Pd4AuSn [C2/m], -1.5% uniaxial strain along [001] / SOGGA / cell volume per atom 15.4 Å³ per atom
rhombohedral Na₂O₆SiTe [R3] / RPA@r2SCAN / formation energy -2.03 eV atom⁻¹
hexagonal Ca₃N₂ [P6₃/mmc] / DFT-LDA / cell volume per atom 17.9 Å³ per atom
monoclinic B₂CuO₄ [C2/c] / r2SCAN meta-GGA (remark: not the ground state) / cell volume per atom 8.0 Å³ per atom; vs measured: B2CuO4 (I-42d): volume 8.82 Å³/atom (diffraction)
cubic AlCuNiTi [F4̄3m], +0.5% isotropic strain within the (001) plane / DFT-LDA / N(E) within ~0.2 eV of EF 0.520 states/eV per atom / mean Fermi velocity ⟨vF⟩ 3.128 10⁵ m/s
wolframite-type NiMoO4 [P2/c], -2% biaxial strain in the (010) plane / r2SCAN meta-GGA (remark: not the ground state; without LO-TO splitting) / highest optical phonon frequency at Γ 859 1/cm; vs measured: unstrained NiMoO4 (P2/c): highest zone-centre phonon 852 cm⁻¹ (polycrystal, 295 K, Raman spectroscopy)
cubic MnNi₇ [Fm3̄m] / MEAM (force field) / cell volume per atom 11.1 Å³ per atom
monoclinic FI₂KSn [P2₁/m], -1.5% isotropic strain within the (001) plane / r2SCAN+D3(BJ) / a 8.141 Å / lattice parameter b 4.420 Å / lattice parameter c 9.305 Å / calculated density 4.572 g/cm3 / avg. NN distance rNN 2.634 Å / distance from iodine to the closest atom in its first coordination shell 3.123 Å
rhombohedral AsCuGeSe [R3m] / SevenNet-l3i5 (machine-learned potential) / cell volume per atom 22.7 Å³ per atom
cubic GaOSr₃ [Pm3̄m] / DFT-LDA / N(E) within ~0.2 eV of EF 1.028 states/eV per atom / isotropic shear modulus μ (Hill approximation) 28.61 GPa / Hill-averaged Young's modulus 71.85 GPa / single-crystal elastic constant C11 78.82 GPa / single-crystal elastic constant C12 34.14 GPa / single-crystal elastic constant C44 33.75 GPa
trigonal ordered CdSe₀.₅Te₀.₅ [P3m1] / DFT (PBEsol) / formation energy -0.46 eV atom⁻¹
tetragonal GeO₈Zr₃ [I4̄2m], (110) in-plane biaxial strain of +2%, no out-of-plane cell relaxation / HSE12s / calculated electronic band gap 5.87 eV
cubic F₆NiZr [Fm3̄m], +1.5% isotropic strain within the (001) plane / PBE0-1/3 / net magnetic moment μ 0.25 μB/atom
Sc2WMo [P4mm] / PET-OMat-S (machine-learned potential) / lowest Γ-point phonon frequency excluding acoustic modes (imaginary reported as negative) 116.2 1/cm
monoclinic S₃Zr [P2₁/m], uniaxial strain ∥ [010]: +3% / r2SCAN+D3(BJ) / cell volume per atom 21.1 Å³ per atom
cubic CuInPtSc [F4̄3m] / HSE06 hybrid DFT / lowest Γ-point phonon frequency excluding acoustic modes (imaginary reported as negative) 77.44 1/cm
tetragonal BaNiSn₃ [I4mm], (001) in-plane biaxial strain of +2%, no out-of-plane cell relaxation / HSE06 hybrid DFT / N(E) within ~0.2 eV of EF 0.340 states/eV per atom / strain energy Es 9.048 meV atom⁻¹ / average in-plane normal stress (+ tensile, − compressive) 2.662 GPa
monoclinic Al₂ClCuSe₃ [Cm] / DFT (PBEsol) (remark: doubtful) / average high-frequency dielectric constant 5.974 / polarization-averaged long-wavelength refractive index 2.444
Rb2Li2Cd2Se3S [C2] / r2SCAN meta-GGA / average high-frequency dielectric constant 4.469 / polarization-averaged long-wavelength refractive index 2.114
HfGe2 [Cmcm], -1.5% biaxial strain in the (001) plane / r2SCAN meta-GGA / a 3.727 Å / lattice parameter b 14.81 Å / lattice parameter c 3.792 Å / calculated density 10.28 g/cm3 / avg. NN distance rNN 2.663 Å / distance from hafnium to the closest atom in its first coordination shell 2.746 Å; vs measured: HfGe2 (Cmcm): a = 3.793 Å (polycrystal, powder X-ray diffraction, on the paper's own axes)
hexagonal ordered Li₃As₀.₅P₀.₅ [P6̄m2] / PET-OMat-S (machine-learned potential) / formation energy -0.72 eV atom⁻¹
orthorhombic N₃Sc₂Zr [Immm], uniaxial [010] strain of -1.5%, laterally clamped / DFT (PBEsol) / lowest Γ-point phonon frequency excluding acoustic modes (imaginary reported as negative) 222.4 1/cm
orthorhombic Co₄NiRu₃ [C222] / r2SCAN+rVV10 / cell volume per atom 11.9 Å³ per atom
tetragonal Ag₂SrTe₂ [I4/mmm] / HSE03 / calculated electronic band gap 1.10 eV